Simulation summary

HSE06 hybrid DFT run on AgCuF6 (R-3), +2.4% biaxial strain in the (11-20) plane finished: magnetization M = 0.00 μB/atom
PET-OMAD-S (machine-learned potential) run on In2GaNAs2 (Imm2) finished: bulk elastic modulus = 73 GPa
HSEsol run on CsCl-type MoAl finished: volume per atom = 14.6 A^3/atom
r2SCAN meta-GGA run on CdHOBr (P63mc) finished: lattice parameter a = 3.767 Å, unit-cell edge length c = 10.70 Å, density ρ = 5.288 g/cm3, ⟨dNN⟩ = 1.763 Å, shortest Cd–neighbor distance in the first coordination shell = 2.303 Å, largest Cd–ligand distance in the first coordination shell = 2.303 Å
LAK run on MgHfAu2 (Fm-3m) finished: DOS within ~0.2 eV of EF = 0.470 states/eV per atom, average Fermi velocity = 7.129 10⁵ m/s
MS1 run on CsKRbIrH6 (F-43m) finished: ΔHf = -0.38 eV atom⁻¹
HSE06 hybrid DFT run on CsRbCd2P2 (P-3m1), on the lattice of CsKCd2P2 finished: theoretical smallest direct gap = 0.997 eV
BEEF-vdW run on SnWS4 (P2/m) (remark: without LO-TO splitting) finished: highest-frequency Γ mode without LO–TO splitting = 345 cm^-1
HSE06 hybrid DFT run on YPb2BiO6 (C2/m), on the lattice of YPb2SbO6 finished: theoretical E_gap = 2.81 eV
r2SCAN+SOC run on MoAl4 (R-3m) finished: volume per atom = 15.9 A^3/atom
GGA-PBEsol run on La2O3 (Pnma) finished: volume per atom = 15.4 A^3/atom; vs observed: La2O3 (Ia-3): volume 18.62 Å³/atom (diffraction)
MS0 run on Ca2Ta2O7 (Fd-3m), -4.5% uniaxial strain along [111], other dimensions held finished: theoretical E_gap = 2.48 eV